Ge₁₁C (space group P3m1, #156), (0001) biaxial strain, ε_∥ = +1.6%, ε_⊥ = 0 by r2SCAN → computed E_gap 0.00 eV
Ga₂Se₃ (space group P6₁22, #178) by r2SCAN → hole eff. mass (directional harmonic avg.) 0.634 m_0
Pb₂NbTiO₆ (space group P4mm, #99) by MACE-MPA-0 (machine-learned potential) → E_f -2.27 eV/atom
WSTe, atomically thin sheet by HSE06 (remark: doubtful) → ionization potential 4.72 eV
ordered Sn₂.₅Ge₀.₅C₂ (space group R3m, #160) by PET-MAD-S 1.6 (machine-learned potential) (remark: doubtful: it relaxed to a cell whose proportions differ from the given one's by over 8%) → stiffness matrix element C44 44.24 GPa
double perovskite Ca₂NiOsO₆ by r2SCAN → magnetic moment 0.00 Bohr magnetons per atom; vs observed: saturation moment per atom 0.048 μB (powder, 5 K, SQUID hysteresis loop to 5 T)
ScGaAl₂S₆ (space group R3, #146) by GW (G0W0 from PBEsol) → computed minimum direct band gap 2.901 eV
Mn₂FeO₆, atomically thin sheet by vdW-DF-cx (remark: not the ground state) → N(E) within ~0.2 eV of E_F 0.646 states/eV per atom, near-E_F spin polarization -99.97 %, largest on-site spin moment 2.726 μB
cubic CsSnBr₃ by r2SCAN → electron effective mass m* 0.13 m_0
ordered ZrS₁.₂₅Se₀.₇₅ (space group Pm, #6) by PBE+D3(BJ) → E_f -1.55 eV/atom
ordered In₀.₅Al₁.₅O₃ (space group Cm, #8) by PBE (remark: doubtful) → hole eff. mass (directional harmonic avg.) 4.913 m_0
CdVBiO₆ (space group P1̄, #2) by LDA → cell volume per atom 12.9 Å³/atom
wurtzite ZnSe (space group P6₃mc, #186), (0001) plane strained biaxially by +3% by PBE → cell volume per atom 24.5 Å³/atom; vs observed: unstrained ZnSe (P63mc): volume 22.39 Å³/atom (diffraction)
NbPtTe4 (space group P2/m), at 1.5 GPa by r2SCAN+D3(BJ) → N(E) within ~0.2 eV of E_F 0.612 states/eV per atom
vacancy-ordered double perovskite Rb₂SnBr₆, at p = 1 GPa by PBEsol (remark: doubtful) → static relative permittivity 7.8
SiGeC14 (space group Imm2), +3% biaxial strain in the (001) plane, other dimensions held by vdW-DF2 → computed minimum direct band gap 2.110 eV
cubic SrHfO3 (space group Pm-3m) by WC → computed minimum direct band gap 3.950 eV; vs observed: SrHfO3 (Pnma): band gap 6.1 eV (film, spectroscopic ellipsometry)
Cs2TeSe2 (space group Cmc21), -0.8% uniaxial strain along [010] by PET-OMAD-S (machine-learned potential) → cell volume per atom 36.2 Å³/atom
BiSb₃Se₆, atomically thin sheet by PBEsol (remark: doubtful: it includes the strain energy of another functional's geometry) → E_f -0.26 eV/atom
TaVNbCN₂ (space group Amm2, #38), (010) plane strained biaxially by +1.5% by LDA → N(E) within ~0.4 eV of E_F 0.307 states/eV per atom
2H-CuGaO₂ by PBEsol → cell volume per atom 10.9 Å³/atom; vs observed: CuGaO2 (R-3m): volume 11.32 Å³/atom (diffraction)
KLaTi₂O₆ (space group Amm2, #38) by PBE → lattice parameter a 7.860 Å, lattice parameter b 5.586 Å, unit-cell parameter c 5.606 Å, density 4.988 g/cm^3, average nearest-neighbor distance 2.066 Å
Zn₂TiSnO₆ (space group R3, #146) by mBJ → computed E_gap 3.76 eV
ordered Ga₀.₅Al₀.₅Sb (space group R3m, #160) by PBE+D3 → E_f -0.18 eV/atom
HfZrNbS₆ (space group P3m1, #156), (0001) plane strained biaxially by -1.2% by PBE+D3(BJ) → lattice parameter a 3.478 Å, unit-cell parameter c 17.23 Å, density 5.105 g/cm^3, average nearest-neighbor distance 2.511 Å, d_min(S–first shell) 2.496 Å, largest S–ligand distance in the first coordination shell 2.528 Å
ZnPbO₂ (space group P4mm, #99) by r2SCAN+rVV10 (remark: doubtful: it includes the strain energy of another functional's geometry) → E_f -1.27 eV/atom
BaPbZr₂O₆ (space group Pmm2, #25) by PBEsol → computed E_gap 3.25 eV
Li₂MnGeO₅ (space group P4/nmm, #129) by r2SCAN → largest on-site spin moment 2.710 μB
SnWO₅ (space group Pmn2₁, #31), +1.5% [100] uniaxial strain by PET-OMat-S (machine-learned potential) (remark: doubtful) → strain energy 2.241 meV atom⁻¹, σ_uniaxial (tensile > 0) 3.285 GPa
B₃NP₂ (space group Imm2, #44), (100) biaxial strain, ε_∥ = +3%, ε_⊥ = 0 by HSE06@PBE → computed minimum direct band gap 1.728 eV
Rh5B4 (space group P63/mmc), -1.5% uniaxial strain along [11-20], other dimensions held by PET-OMAD-S (machine-learned potential) → strain energy 2.971 meV atom⁻¹, σ_uniaxial (tensile > 0) -6.083 GPa
alpha-PbO by LDA → computed minimum direct band gap 2.208 eV; vs observed: smallest direct gap 2.84 eV (300 K, optical absorption)